DFT results

When the (110) rocksalt CsCl surface in Fm-3m (22.5 Å thick film) is calculated with HSE06+D3(BJ), the computed smallest direct gap is 5.339 eV. Experiment gives bulk CsCl (Pm-3m) a band gap of 8.3 eV.
When the (11-20) ordered AlAs₀.₅Sb₀.₅ surface in P3m1 (6.3 Å thick film) is calculated with PBE0@PBE, the computed smallest direct gap is 2.139 eV.
We ran HSE06@PBE on the (100) surface of HfSnO4 in P-421m (7.3 Å film) and found that its computed smallest direct gap is 3.877 eV.
We ran PBEsol on the (11-20) surface of CdZnSSe in P3m1 (6.1 Å film) and found that its computed smallest direct gap is 2.093 eV. In experiments on Cd0.5Zn0.5S0.5Se0.5 (wurtzite, P63mc), the band gap is 2.43 eV (film, 300 K, optical transmission).